Simulation summary

formula, space group, system, functional, remark, result, measured
Li3VO4, Pnma, "+3% uniaxial strain along [001], other dimensions held", B3LYP, -, calculated band gap 5.73 eV, "unstrained Li3VO4 (Pmn21): optical gap 3.87 eV (single crystal, UV-visible transmission edge)"
half-Heusler BiNiSc, -, -, HSE, -, calculated band gap 0.24 eV, -
Ge7Pb5, C2, -, r²SCAN, -, volume 26.0 Å³/atom, -
SnSeTe, P3m1, "+2% biaxial strain in the (0001) plane, other dimensions held", PBE+D3(BJ), -, mean distance to the nearest neighbour 2.927 Å; shortest distance from Te to its first shell of neighbours 3.000 Å; longest distance from Te to its first shell of neighbours 3.248 Å, -
AlLa2O6Sc, P4/mmm, -, GGA-PBE, -, volume 12.3 Å³/atom, -
Zr6CN3, R3, +0.75% uniaxial strain along [0001], GGA-PBE, -, "density of states within about 0.2 eV of the Fermi level 0.625 states/eV per atom; energy relative to the unstrained cell 0.781 meV/atom; uniaxial stress, positive in tension 2.220 GPa", -
B2Co3Y, P6/mmm, -, PET-OMat-S (machine-learned potential), -, volume 10.9 Å³/atom, volume 11.01 Å³/atom (diffraction)
Se4SnV, P-3m1, +1.5% uniaxial strain along [11-20], PBE+D3(BJ), -, volume 22.5 Å³/atom, -
TiSnS4, Imma, +0.5% uniaxial strain along [010], GGA-PBE, -, longest distance from Ti to its first shell of neighbours 2.493 Å; mean transverse strain -0.129 %, -
NaNb2O6Ti, P4/mmm, -, GGA-PBE, -, volume 12.6 Å³/atom, -
Ta3AlC2, P63/mmc, +3% uniaxial strain along [0001], GGA-PBE, -, calculated band gap 0.00 eV, -
GeSe2, P6_3/mmc, -, rev-vdW-DF2, -, energy of formation 0.03 eV/atom, GeSe2 (phase not stated): formation enthalpy -0.32198 eV/atom (298.15 K)
Cd3S2Se, I-4m2, -, GGA-PBEsol, without LO-TO splitting, top optical phonon 281 cm-1, -
zinc-blende GaSb, -, -, GGA-PBEsol, -, shear modulus (Hill average) 30.70 GPa; Young's modulus (Hill average) 76.81 GPa; elastic constant C11 80.61 GPa; elastic constant C12 36.79 GPa; elastic constant C44 38.48 GPa; Poisson's ratio (Hill average) 0.251, "shear modulus 34.2 GPa (isotropic average of measured elastic constants), Young's modulus 85 GPa (polycrystal, 298 K), C11 88.34 GPa (cubic), C12 40.4 GPa (single crystal, 298 K, adiabatic), C44 43.25 GPa, Poisson's ratio 0.248 (isotropic average of measured elastic constants)"
YBiTe3, R3m, +0.8% biaxial strain in the (0001) plane, PBE+D3(BJ), -, volume 33.5 Å³/atom, -
Ge3Hf2N8Zr, P1, -, r2SCAN+D3(BJ)-ATM, -, calculated band gap 2.65 eV, -
IrLi2O3, C2/m, +2% uniaxial strain along [001], SevenNet-0 (machine-learned potential), -, "energy relative to the unstrained cell 0.736 meV/atom; uniaxial stress, positive in tension 0.892 GPa", -
ordered Zn0.5Hg0.5Se0.5Te0.5, P3m1, -, WC, doubtful, shear modulus (Hill average) 10.70 GPa; Young's modulus (Hill average) 30.13 GPa; elastic constant C11 65.56 GPa; elastic constant C12 47.77 GPa; elastic constant C13 41.39 GPa; elastic constant C33 104.6 GPa, -
orthorhombic N2SiZn, Pna2_1, -, r²SCAN, -, volume 10.3 Å³/atom, -
ordered CoSi0.5Ge0.5, Pmc2_1, -, GGA-PBEsol, -, volume 12.1 Å³/atom, -
SnS2, -, sheet, HSE, -, electron affinity 4.89 eV, -
ordered Mg0.25Hg0.25Zn0.5Te, P-4m2, -, r²SCAN, -, lowest optical phonon at the zone centre (negative if imaginary) 26.64 cm⁻¹, -
CN4Nb3V2, R-3m, -, PET-OMat-S (machine-learned potential), -, elastic constant C44 114.7 GPa; Poisson's ratio (Hill average) 0.345; longitudinal speed of sound in a polycrystal 7.423 km/s; transverse speed of sound in a polycrystal 3.610 km/s; elastic Debye temperature 556.4 K, -
AlF5Fe, Immm, +0.75% uniaxial strain along [010], GGA-PBEsol, -, lattice constant a 3.581 Å; lattice constant b 6.246 Å; lattice constant c 7.484 Å; density 3.528 g/cm³; mean distance to the nearest neighbour 1.830 Å; shortest distance from Fe to its first shell of neighbours 1.932 Å, "AlF5Fe (Immm): a = 3.557, b = 6.203, c = 7.429 Å (diffraction, on the paper's own axes)"